Formula; Symmetry; System; Theory; Remark; Result; expt.
hexagonal FeCo5; P-6m2; Mn substitutional on Fe, 11.1% Mn substitution; PBEsol; doubtful; "unit-cell edge length a 2.458 Å; unit-cell edge length c 11.99 Å; avg. dopant–NN distance (12 neighbors) 2.457 Å; ΔV_atom/V_atom -0.124 %"; -
orthorhombic ordered W0.2Mo0.8C; Amm2; -; PBEsol; -; "unit-cell edge length a 2.810 Å; lattice constant b 14.47 Å; unit-cell edge length c 5.009 Å; calculated density 10.23 g/cm³; average nearest-neighbor distance 2.180 Å; min. internuclear distance 2.179 Å"; -
tetragonal PtNi3Al4; P4/mmm; -; PBE; -; "unit-cell edge length a 2.913 Å; unit-cell edge length c 12.04 Å; calculated density 7.787 g/cm³; average nearest-neighbor distance 2.532 Å; average distance between Ni and its 8 nearest neighbours 2.512 Å"; -
Ni2SiO4; Fd-3m; Al substituting for Si, 1 in 4; PBEsol; -; "unit-cell edge length a 8.035 Å; avg. dopant–NN distance (4 neighbors) 1.800 Å; ΔV_atom/V_atom 0.523 %"; -
In2CS; P3m1; -; PBEsol; -; "unit-cell edge length a 3.785 Å; unit-cell edge length c 6.615 Å"; -
trigonal ordered In0.125Al0.875N; P3m1; C substitutional on N (site 5 of 8), 3.12% C substitution; PBEsol; -; "unit-cell edge length a 3.159 Å; unit-cell edge length c 20.48 Å; avg. dopant–NN distance (3 neighbors) 1.939 Å; ΔV_atom/V_atom 0.161 %"; -
trigonal ordered In0.75Ga0.25Se0.5S0.5; P3m1; -; PBE+D3(BJ); -; "unit-cell edge length a 3.881 Å; unit-cell edge length c 16.22 Å"; -
orthorhombic VWN2; Imm2; -; PBEsol; -; "unit-cell edge length a 2.802 Å; lattice constant b 5.473 Å; unit-cell edge length c 4.833 Å; calculated density 11.77 g/cm³; average nearest-neighbor distance 2.109 Å; min. internuclear distance 2.107 Å"; -
monoclinic GeSi2N4; Pm; C substitutional on N (site 5 of 8), 1 out of 16; PBEsol; -; "unit-cell edge length a 7.787 Å; lattice constant b 2.982 Å; unit-cell edge length c 7.761 Å; avg. dopant–NN distance (3 neighbors) 1.843 Å; ΔV_atom/V_atom 1.107 %"; -
MnP-type PdSi; Pnma; -; PBEsol; -; "unit-cell edge length a 5.551 Å; lattice constant b 3.456 Å; unit-cell edge length c 6.084 Å; calculated density 7.653 g/cm³; average nearest-neighbor distance 2.432 Å; min. internuclear distance 2.432 Å"; a = 5.65, b = 3.4, c = 6.15 Å (powder, X-ray diffraction, on the paper's own axes), density 7.62 g/cm³ (MnP type, X-ray density)
InGaAlN3; Cm; Pb substituting for In (site 2 of 2), 1 in 6; PBE; -; "unit-cell edge length a 12.34 Å; lattice constant b 3.294 Å; unit-cell edge length c 7.829 Å; avg. dopant–NN distance (4 neighbors) 2.299 Å; ΔV_atom/V_atom 1.358 %"; -
tetragonal iron mononitride; I-4m2; Se substitutional on N, +2.4% equibiaxial strain parallel to (001), Se doping level 25%; PBEsol; -; "unit-cell edge length a 3.032 Å; unit-cell edge length c 4.592 Å; avg. dopant–NN distance (4 neighbors) 2.244 Å; ΔV_atom/V_atom 13.49 %"; -
trigonal TaSiC2; P3m1; -; PBEsol; -; "unit-cell edge length a 3.196 Å; unit-cell edge length c 5.515 Å"; -
ScAlSb2; R3m; Mg substituting for Sc, 1 in 7; PBE; -; "unit-cell edge length a 4.431 Å; unit-cell edge length c 23.29 Å; avg. dopant–NN distance (4 neighbors) 2.850 Å; ΔV_atom/V_atom -0.528 %"; -
orthorhombic TiNbSi4; Amm2; -; r2SCAN; -; "unit-cell edge length a 3.584 Å; lattice constant b 3.534 Å; unit-cell edge length c 13.75 Å"; -
InGaZnO4; Cm; -; PBEsol; -; "unit-cell edge length a 5.746 Å; lattice constant b 3.318 Å; unit-cell edge length c 8.810 Å; calculated density 6.359 g/cm³; average nearest-neighbor distance 1.985 Å; average distance between In and its 6 nearest neighbours 2.193 Å"; InGaZnO4 (R-3m): density 6.1 g/cm³ (single crystal, epitaxial film, X-ray reflectivity)
triclinic CdHgZnTe3; P1; -; PBEsol; -; "unit-cell edge length a 7.755 Å; lattice constant b 7.767 Å; unit-cell edge length c 7.787 Å"; -
trigonal PdNi2; P-3m1; -; PBE; -; "unit-cell edge length a 2.640 Å; unit-cell edge length c 6.258 Å; calculated density 9.836 g/cm³; average nearest-neighbor distance 2.513 Å; min. internuclear distance 2.449 Å"; -
PbMg3Se2Te2; R3m; Cu substituting for Mg (site 1 of 3), 1 in 12; PBE; -; "unit-cell edge length a 4.129 Å; unit-cell edge length c 41.62 Å; avg. dopant–NN distance (6 neighbors) 2.819 Å; ΔV_atom/V_atom -1.072 %"; -
monoclinic ScGaO3; C2/m; N substitutional on O (next to 1 Ga and 2 Sc), 5.56% N substitution; PBEsol; -; "unit-cell edge length a 12.78 Å; lattice constant b 3.171 Å; unit-cell edge length c 5.973 Å; avg. dopant–NN distance (3 neighbors) 2.032 Å; ΔV_atom/V_atom 0.677 %"; -
orthorhombic Nb2CTe; Imm2; -; PBE; -; "unit-cell edge length a 3.209 Å; lattice constant b 3.330 Å; unit-cell edge length c 12.37 Å; calculated density 8.176 g/cm³; average nearest-neighbor distance 2.436 Å; min. internuclear distance 2.278 Å"; -
CdI2-type germanium diiodide; P-3m1; Mg substitutional on Ge, 1 out of 9; rev-vdW-DF2; -; "unit-cell edge length a 4.237 Å; unit-cell edge length c 6.919 Å; avg. dopant–NN distance (6 neighbors) 2.941 Å; ΔV_atom/V_atom -0.367 %"; -
tetragonal ordered W0.6Mo0.4; I4/mmm; -; PBEsol; -; "unit-cell edge length a 3.144 Å; unit-cell edge length c 15.72 Å"; -
orthorhombic YHO2; Pmn21; -; PBE; -; "unit-cell edge length a 3.508 Å; lattice constant b 4.873 Å; unit-cell edge length c 5.494 Å; calculated density 4.311 g/cm³; average nearest-neighbor distance 1.484 Å; average distance between Y and its 6 nearest neighbours 2.309 Å"; -